Simulation summary

* SrZn$_{13}$ in Fm$\bar{3}$c, under biaxial strain of -1% in the (001) plane: GGA-PBEsol cell volume per atom 15 A^3/atom [lab value: unstrained SrZn13 (Fm-3c): volume = 16.37 Å³/atom (diffraction)]
* MgC2 in I4/mmm: r2SCAN meta-GGA cell volume per atom 12 A^3/atom